Task: estimate the HSE06@PBE result for Ba1 Ca1 Cl2 F2 (space group P4mm) (+1.6% uniaxial strain along [001], other dimensions held).
Answer: calculated minimum direct energy gap 6.500 eV

Q: What does GGA-PBE give for Hf1 O5 S1 (space group Pnma) (remark: without LO-TO splitting)?
A: The highest Γ-point phonon frequency is 1219 cm-1.

Task: estimate the MACE-MPA-0 (machine-learned potential) result for As2 Mg3 O2 Sr2 (space group I4/mmm).
Answer: formation energy -1.73 eV/atom

Task: estimate the GGA-PBEsol result for Co1 N1 O2 Sr1 (space group P4/mmm) (+0.8% uniaxial strain along [110]).
Answer: electronic DOS in a window of about ±0.2 eV centered on the Fermi energy 0.741 states/eV per atom, total energy per atom referenced to zero strain 0.407 meV atom⁻¹ and tension-positive uniaxial stress 1.794 GPa

Task: estimate the PBEsol+D3(BJ) result for B3 In1 N2 P2 (space group Pmm2).
Answer: formation energy 0.22 eV/atom

Task: estimate the r2SCAN+rVV10 result for CaMn2Pb2 (space group I4/mmm) (spins alternating (001) planes).
Answer: electronic DOS in a window of about ±0.4 eV centered on the Fermi energy 0.485 states/eV per atom and maximum atom-resolved spin moment 4.066 μ_B

Q: What does SevenNet-0 (machine-learned potential) give for Ni1 Ti2 (space group Fm-3m)?
A: The volume per atom is 16.7 Å3/atom.
As measured, Ni1 Ti2 (Fd-3m) has a volume of 14.94 Å³/atom (diffraction).

Task: estimate the GGA-PBEsol result for Ca2 Mn1 O6 Pb1 (space group I4/m) (remark: doubtful).
Answer: reciprocal of the direction-averaged inverse hole effective mass 2.509 m_0